Task: estimate the rev-vdW-DF2 result for Ge₂BiSb₃Te₈ in Pm.
Answer: E_form -0.13 eV atom⁻¹

Q: What does TM give for MgHfPtZn in P4₂/mmc?
A: The DOS within ~0.4 eV of EF is 0.430 states/eV per atom.

Task: estimate the DFT (LDA) result for Ti₆NiPt in Pm3̄.
Answer: E_form -0.47 eV atom⁻¹

Task: estimate the DFT-HSE06 result for CaSb2O6 in P4/mmm.
Answer: mean atomic volume 13.1 Å³/atom
Experimentally, CaSb2O6 (P-31m) has a volume of 13.27 Å³/atom (294 K, diffraction).

Task: estimate the DFT-PBEsol result for Ti₄Mn₃Rh in P4/mmm (-4.5% strain applied along the [110] axis).
Answer: calculated band-gap energy 0.00 eV

Q: What does DFT (LDA) give for Sn₄N₂TeSe in P6̄m2?
A: The mean atomic volume is 20.0 Å³/atom.

Q: What does vdW-DF-C09 give for CdS in P63mc?
A: The mean atomic volume is 25.1 Å³/atom.
When CdS (F-43m) is measured, the volume is 24.81 Å³/atom (diffraction).

Q: What does DFT-HSE06 give for Rb3TaSe4 in I-43m?
A: The average electron effective mass is 0.86 m_e.

Task: estimate the DFT-PBEsol result for Ta₈Pt in I4/mmm.
Answer: mean atomic volume 17.3 Å³/atom

Q: What does DFT-PBEsol give for ScMg3AlO6 in R3m?
A: The hole eff. mass (directional harmonic avg.) is 1.231 m_e.

Q: What does DFT-PBEsol give for Li₂SnI₄ in P1 (P1 chemical order, 38% hetero-pairs)?
A: The mean atomic volume is 32.6 Å³/atom.

Task: estimate the OFR2 result for CrAu₄ in I4/m (up-up-down magnetic order).
Answer: net spin moment 0.26 μ_B/atom

Task: estimate the rVV10 result for C₁₄H₁₄Cl₂ZnN₂O in P1̄ (constrained to the C₁₄H₁₄Cl₂HgN₂O lattice) (remark: doubtful).
Answer: hole eff. mass (directional harmonic avg.) 2.264 m_e

Task: estimate the DFT-HSE06 result for Zn₂SiO₄ in I4/mmm.
Answer: calculated direct gap Eg,dir 3.991 eV
As measured, Zn2SiO4 (willemite, R-3) has a band gap of 5.4 eV.

Task: estimate the HISS result for L12 TiIr₃ (external pressure of 8 GPa).
Answer: DOS within ~0.2 eV of EF 0.400 states/eV per atom and mean Fermi speed 6.358 10⁵ m/s

Task: estimate the DFT-HSE06 result for FePt₄Zn in P4/mmm ((001) plane strained biaxially by -4.5%, remaining dimensions unchanged).
Answer: DOS within ~0.2 eV of EF 0.316 states/eV per atom, near-EF spin polarization -20.00 % and maximum site-projected spin moment 3.395 μB

Q: What does DD-r2SCANH give for 4H-SnS2 in P63mc (-2% uniaxial strain along [11-20])?
A: The calculated direct gap Eg,dir is 2.808 eV and the median photon energy hν for optical transitions is 6.942 eV.
Experiment gives unstrained SnS2 (CdI2 type (C6), P-3m1) a smallest direct gap of 2.88 eV (direct transition, optical absorption).

Task: estimate the PET-OMat-S (machine-learned potential) result for ordered HgS₀.₄Te₀.₆ in I4̄m2 (under +3.38% shear between [001] and [110]).
Answer: strain energy per atom 1.900 meV atom⁻¹ and shear stress 0.548 GPa

Task: estimate the DFT-HSE06 result for Ga₂CuAgO₄ in P6̄m2.
Answer: K0 162 GPa

Q: What does Stillinger-Weber (force field) give for ordered HgS₀.₅Te₀.₅ in Pmc2₁?
A: The Hill-averaged shear modulus GH is 16.99 GPa, the aggregate Young's modulus Y (VRH) is 45.94 GPa, the Poisson's ratio (Voigt–Reuss–Hill average) is 0.352, the polycrystalline longitudinal sound velocity is 3.048 km s⁻¹, the speed of sound (shear waves, polycrystal) is 1.457 km s⁻¹ and the Debye temperature derived from elastic moduli is 158.6 K.

Q: What does rev-vdW-DF2 give for Ti₆P₃Se₄S₂ in C2/m (constrained to the Hf₆P₃Se₄S₂ lattice)?
A: The DOS within ~0.4 eV of EF is 0.510 states/eV per atom.

Q: What does DFT-HSE06 give for Rb2I3BrF2 in Amm2 (Amm2 order with 0% unlike pairs)?
A: The calculated band-gap energy is 2.03 eV.

Task: estimate the PET-OMat-S (machine-learned potential) result for Tl2WBr6 in Fm-3m (-1% biaxial strain in the (111) plane).
Answer: strain energy per atom -0.764 meV atom⁻¹ and mean in-plane stress σ∥ (positive = tensile) -0.326 GPa

Q: What does DFT-PBEsol give for Mn₄FeNi₃ in Pmmm (+1% strain applied along the [010] axis)?
A: The mean atomic volume is 11.6 Å³/atom.